DFT results

crystal & space group & case & functional & volume [Å³ per atom] & measured \\
\hline
MgSb2O6 & #162 & - & GGA-PBEsol & 12 & MgSb2O6 (P42/mnm): volume 10.97 Å³/atom (diffraction) \\
Mo3WS2Te6 & #44 & - & rev-vdW-DF2 & 24 & - \\
Y2AlSi & Amm2 & - & r²SCAN & 23 & - \\
ScGe2 & #63 & -1.6% biaxial strain in the (001) plane & HSE06 & 18 & - \\